Computed values

When InGa4Al2N7 [R3m, No. 160] is calculated with HSE06 hybrid DFT, the calculated band gap is 2.0 eV. We ran r2SCAN meta-GGA on Zr3Ir2Cu [Cmmm, No. 65] and found that its largest Cu–ligand distance in the first coordination shell is 2.836 angstrom. When Ca5BiPO2 [Cm, No. 8] is calculated with mBEEF, the harmonic mean of the directional hole effective masses is 0.585 m0. Experiment gives MnO (Fm-3m) an ordered moment of 4.58 μB (for Mn). When MnO [P63mc] is calculated with DFT-LDA, the average DOS within approximately ±0.2 eV of the Fermi level is 0.423 states/eV per atom, the spin polarization near EF is -32.82 % and the maximum local spin moment is 3.916 μ_B. We ran PBEsol+DMFT on IrCo2AgAl4 [R-3m, No. 166] and found that its largest persistent d-electron local moment in the paramagnet is 0.364 μ_B, its maximum instantaneous local moment of a d shell is 1.363 μ_B and its quasiparticle mass enhancement is 1.510. We ran HSE06 hybrid DFT on ordered Ag2ZnSi0.5Ge0.5Se2Te2 [C2, No. 5] and found that its V/N is 28 A^3/atom. As measured, CaSO4 (Cmcm) has a highest zone-centre phonon of 1160 cm⁻¹ (Raman). We ran DFT (PBEsol) on CaSO4 [I4_1/a, No. 88] (remark: without LO-TO splitting) and found that its ω_max(Γ) is 1092 cm-1. When Sr2La2NiW2O12 [R-3m, No. 166] is calculated with r2SCAN meta-GGA, the lattice constant a is 5.567 angstrom, the lattice parameter c is 26.77 angstrom, the ρ is 7.427 g/cm³, the average nearest-neighbour interatomic distance is 2.069 angstrom, the shortest O–neighbor distance in the first coordination shell is 1.852 angstrom and the largest O–ligand distance in the first coordination shell is 2.007 angstrom. When half-Heusler ErNiBi [F-43m] is calculated with HSEsol, the net spin moment is 1.0 μB/atom. When Na3AuTe2 [I4_132, No. 214] (+3.6% uniaxial strain along [111], other dimensions held) is calculated with HSE06 hybrid DFT, the calculated smallest valence-to-conduction band gap at the same k-point is 2.862 eV, the strain-induced change in total energy is 3.064 meV/atom and the σ (uniaxial, tension positive) is 0.963 GPa. We ran r2SCAN meta-GGA on NaVCoP2 [I-4m2, No. 119] and found that its net spin moment is 0.4 μB/atom. When ZrB12 [Fm-3m, No. 225] (+1.2% biaxial strain in the (111) plane) is calculated with DFT (PBEsol), the min. optical phonon freq. at Γ (imag. as negative) is 182.3 cm-1. When MnCrP2 [P6_3/mmc, No. 194] is calculated with DFT (PBEsol), the isotropic aggregate VS is 4.458 km/s and the Debye temperature from elastic wave velocities is 644.3 K. When Rb2CuNiCl6 [P-3m1] (+1% biaxial strain in the (0001) plane) is calculated with r2SCAN meta-GGA, the V/N is 25 A^3/atom. When AlSiSb [P3m1, No. 156] (+3% biaxial strain in the (11-20) plane) is calculated with DFT (PBEsol), the strain-induced change in total energy is 17.64 meV/atom and the ⟨σ∥⟩ (tension positive) is 3.508 GPa. When RhCo6Pd [P-6m2, No. 187] is calculated with AM05 (remark: doubtful: it includes the strain energy of another functional's geometry), the formation enthalpy is 0.1 eV atom⁻¹. When MoSn4C5 [P3m1, No. 156] is calculated with HSE06 hybrid DFT, the calculated band gap is 0.0 eV. We ran PBEsol+DMFT on Mg2Ni3Si Laves phase and found that its largest persistent d-electron local moment in the paramagnet is 0.044 μ_B, its maximum instantaneous local moment of a d shell is 0.927 μ_B and its quasiparticle mass enhancement is 1.222. We ran r2SCAN-L on Ta2Re4W [C2/m, No. 12] and found that its calculated band gap is 0.0 eV. We ran HSE06 hybrid DFT on MgZn3Hg2Te6 [C2] (+0.8% biaxial strain in the (001) plane) and found that its calculated band gap is 1.4 eV. We ran r2SCAN meta-GGA on Tl2MnSnTe4 [I-42m, No. 121] (+2% biaxial strain in the (001) plane) and found that its net spin moment is 0.0 μB/atom. When CClF3 [Cmc2_1, No. 36] (at 4 GPa) is calculated with PBE0, the calculated band gap is 9.6 eV. When Au2SiSe3 [Cc, No. 9] is calculated with HSE06 hybrid DFT (remark: doubtful: it includes the strain energy of another functional's geometry), the formation enthalpy is -0.2 eV atom⁻¹. We ran WC on Ir7Sn [Fm-3m, No. 225] (+2.4% uniaxial strain along [110]) and found that its average DOS within approximately ±0.2 eV of the Fermi level is 0.842 states/eV per atom.